DFT (LDA) predicts that Au3K3Sb2 (#166) has a formation energy of -0.40 eV/atom.

DFT-r2SCAN predicts that InGa2AlSb4 (Cm) has a formation energy of -0.23 eV/atom.

PET-OMat-S (machine-learned potential) gives Mo3NbTa (#160) a formation energy of -0.13 eV/atom.

PET-MAD-S 1.6 (machine-learned potential) gives VNbN2 (#174) a formation energy of -1.21 eV/atom.

DFT-PBE gives SnZnPAs (#160) a formation energy of -0.14 eV/atom.

AM05 gives Ni4ThYB4C2 (#65) (remark: doubtful: it includes the strain energy of another functional's geometry) a formation energy of -0.52 eV/atom.

PET-MAD-S 1.6 (machine-learned potential) predicts that ordered Ba0.5Sr0.5FI (#74) (remark: doubtful: it relaxed to a cell whose proportions differ from the given one's by over 8%) has a formation energy of -3.27 eV/atom.

MACE-MPA-0 (machine-learned potential) gives Y2AlGaO6 (R-3) a formation energy of -3.11 eV/atom.

PET-OMat-S (machine-learned potential) gives D022 TiAl3 (I4/mmm) a formation energy of -0.39 eV/atom. Experimentally, it has a formation enthalpy of -34 kcal/mol.

PET-OMat-S (machine-learned potential) gives CsK3Li2La2Cl12 (P-4m2) a formation energy of -2.27 eV/atom.

DFT-PBEsol gives ordered PbZr0.5Ti0.5O3 (#123) a formation energy of -2.45 eV/atom.

RPBE gives AlMnVC (#187) (remark: doubtful: it includes the strain energy of another functional's geometry) a formation energy of -0.33 eV/atom.

DFT-PBEsol predicts that Sr2CN2Cl2 (#12) has a formation energy of -1.66 eV/atom.

vdW-DF predicts that rock-salt titanium nitride (#225) (remark: doubtful: it includes the strain energy of another functional's geometry) has a formation energy of -1.90 eV/atom. In the lab, TiN (Fm-3m) shows a formation enthalpy of -337.9 kJ/mol (fcc metal lattice, 298 K).

PET-OMat-S (machine-learned potential) gives Co4Ru3 (#12) a formation energy of 0.17 eV/atom.

MACE-MPA-0 (machine-learned potential) gives a sheet of GaCCl (P-3m1) (1 layer) (remark: doubtful: it includes the strain energy of another functional's geometry) a formation energy of -0.14 eV/atom.

r2SCAN+SOC predicts that Sn4Au2Ag2La3 (#44) (remark: doubtful: it includes the strain energy of another functional's geometry) has a formation energy of -0.74 eV/atom.

DFT-PBE gives zinc-blende InSb (F-43m) a formation energy of -0.12 eV/atom. In the lab, it shows a formation enthalpy of -0.1767 eV/atom (298 K, tin solution calorimetry).

PET-OMat-S (machine-learned potential) predicts that Ag2CuAl (Cm) has a formation energy of -0.06 eV/atom.

DFT (LDA) predicts that C54 titanium disilicide (#70) has a formation energy of -0.62 eV/atom. Measurements on it find a formation enthalpy of -42.9 kcal/mol (orthorhombic).

DFT-PBE predicts that ordered In0.2Ga0.4Al0.4As (#160) (remark: doubtful: it includes the strain energy of another functional's geometry) has a formation energy of -0.36 eV/atom.

PBE+D3(BJ) gives ordered HgSe0.5Te0.5 (#156) (remark: doubtful: it includes the strain energy of another functional's geometry) a formation energy of -0.10 eV/atom.

r2SCAN+SOC gives NbSnS3Se (Cm) (remark: doubtful: it includes the strain energy of another functional's geometry) a formation energy of -0.76 eV/atom.

DFT (LDA) gives Sn3SeS5 (#146) (remark: doubtful: it includes the strain energy of another functional's geometry) a formation energy of -0.53 eV/atom.